First-principles data

1. Ni₅CoPd₃Pt (Pmm2): DFT-r2SCAN DOS within ~0.2 eV of EF 1.001 states/eV per atom, spin polarization near the Fermi level -69.66 %, largest atomic spin magnetic moment 2.119 μ_B
2. CrB-type yttrium monosilicide, +0.75% shear strain between [001] and [010]: AM05 DOS within ~0.2 eV of EF 0.543 states/eV per atom, mean magnitude of the group velocity on the Fermi surface 4.258 10⁵ m/s
3. Sc₃GaAl₃N₇ (R3m), +1% uniaxial strain along [1-100]: DFT-PBEsol calculated direct gap Eg,dir 1.813 eV
4. B20-type manganese monogermanide, -1.5% uniaxial strain along [001]: HSE12s DOS within ~0.2 eV of EF 0.439 states/eV per atom, spin polarization near the Fermi level -45.47 %, largest atomic spin magnetic moment 3.546 μ_B [expt.: MnGe (P213): ordered moment = 1.81 μB (for Mn, in a model of a helix of constant moment, at 1.8 K, by neutron diffraction, on a powder)]
5. HfO₂ (hafnium oxide) (Pbca): DFT (LDA) calculated direct gap Eg,dir 4.124 eV [expt.: HfO2 (phase not stated): smallest direct gap = 5.9 eV]
6. C10H8BrAs3O2 (P21/m): TASK electron effective mass 3.32 m_0
7. ordered MgS₀.₁₂₅Se₀.₈₇₅ (P3m1): vdW-DF calculated direct gap Eg,dir 3.079 eV
8. Na₃P (sodium phosphide) (Pm-3m): DFT-HSE06 electron effective mass 0.24 m_0
9. Mn₄N (tetramanganese nitride) (Pm-3m), +0.8% uniaxial strain along [111]: DFT-r2SCAN net magnetization 2.81 μB/atom [expt.: unstrained Mn4N (Pm-3m): saturation moment per atom = 0.24 μB]
10. Au2CdSiS2Se2 (Fmm2): DFT-PBEsol average volume per atom 23.0 Å3/atom
11. MgZn₃SeTe₃ (P3m1): DFT-HSE06 electron effective mass 0.16 m_0
12. O (oxygen) (Cmcm), started as Cmcm: DFT (LDA) average volume per atom 10.0 Å3/atom